First-principles data

As5BGa3In in R3m, No. 160 by PET-OMAD-S (machine-learned potential) → V/N 21.9 A^3/atom
SiZr2 in I4/mcm, No. 140, uniaxial strain ε = +1.5% along [001] by GGA-PBEsol → V/N 19.0 A^3/atom; vs measured: unstrained SiZr2 (I4/mcm): volume 19.29 Å³/atom (diffraction)